First-principles data

formula	symmetry	case	method	remark	result	experiment
Ni	Fm-3m	-	WC	-	DOS near E_F (about ±0.4 eV) 1.483 states/eV per atom; spin polarization ratio near the Fermi energy -68.87 %; highest spin magnetic moment among all atomic sites 0.656 Bohr magnetons	ordered moment 0.62 μB (for Ni, neutron scattering)
triclinic Y6BiP2Te3	P-1	Sc_Y (next to 1 Bi, 2 P and 3 Te), 1 out of 18	MACE-MPA-0 (machine-learned potential)	-	substitution energy 0.57 eV	-
cubic Ca6In2O	Fm-3m	S_O, 1 out of 4	r²SCAN	-	substitution energy 2.47 eV	-
hexagonal ZrMoN2	P-6m2	neutral Mo_i, 32-atom supercell, referenced to the pure elements	MS-B86bl	doubtful: it includes the strain energy of another functional's geometry	formation enthalpy 4.12 eV	-
MnIr2Al4	-	(0001) surface slab, ≈13-Å-thick layer, indices in the ordered crystal's lattice basis	PBEsol+DMFT	-	maximum PM-phase persistent d-shell moment 3.078 Bohr magnetons; largest instantaneous d-shell magnetic moment 3.303 Bohr magnetons	-
tetragonal ZrInSn2(110)	P4/mmm	8.2 Å thick film	r²SCAN	-	mean distance to the closest neighbouring atom 2.975 Å; distance between the top and bottom atomic planes of the slab 5.896 Å; minimum atomic pair distance r_min 2.840 Å	-
orthorhombic CrRu2	Pnma	-	r²SCAN	-	cell length a 5.167 Å; lattice parameter b 4.031 Å; lattice constant c 7.499 Å; calculated density 10.81 g cm⁻³; mean distance to the closest neighbouring atom 2.470 Å; minimum atomic pair distance r_min 2.443 Å	-
Cs2AsF5	I4mm	(100) surface, 6.6 Å film	HSE	-	calculated lowest direct band-gap energy E_dir 6.067 eV	-
Ti3CuAl2	P2/m	-	r2SCAN+D3(BJ)-ATM	-	DOS near E_F (about ±0.4 eV) 0.899 states/eV per atom	-
monoclinic HfO2 (hafnium(IV) oxide)	C2/m	(001) facet, 8.1 Å thick film	GGA-PBEsol	-	E_vac − E_CBM 3.85 eV	HfO2 (phase not stated): electron affinity 2.5 eV
L21 Co2MnGa	-	Cu_Mn, 1 out of 8	GGA-PBEsol	-	cell length a 5.637 Å; mean dopant–neighbour distance over the 8 closest atoms 2.436 Å; relative variation of the volume per atom 0.176 %	-
monoclinic LaPtGe3(100)	P2/m	8.5 Å thick film	GGA-PBEsol	-	γ_surf 1.20 J m⁻²	-
rhombohedral Au3In3Sn	R-3	Si_Sn, 1 out of 4	r²SCAN	-	DOS near E_F (about ±0.4 eV) 0.370 states/eV per atom	-
rhombohedral BaZn2Al	R-3m	neutral Zn_Al, 32-atom supercell, referenced to the pure elements	r²SCAN	-	formation enthalpy 0.00 eV	-
rhombohedral lead(II) zirconate	R3c	-	BEEF-vdW	-	volume 14.9 Å3/atom	PbZrO3 (Pbam): volume 14.25 Å³/atom (300 K, diffraction)
hexagonal Mn3Ru3ZnP4	P-6m2	-	HSE12s	-	highest spin magnetic moment among all atomic sites 4.042 Bohr magnetons	-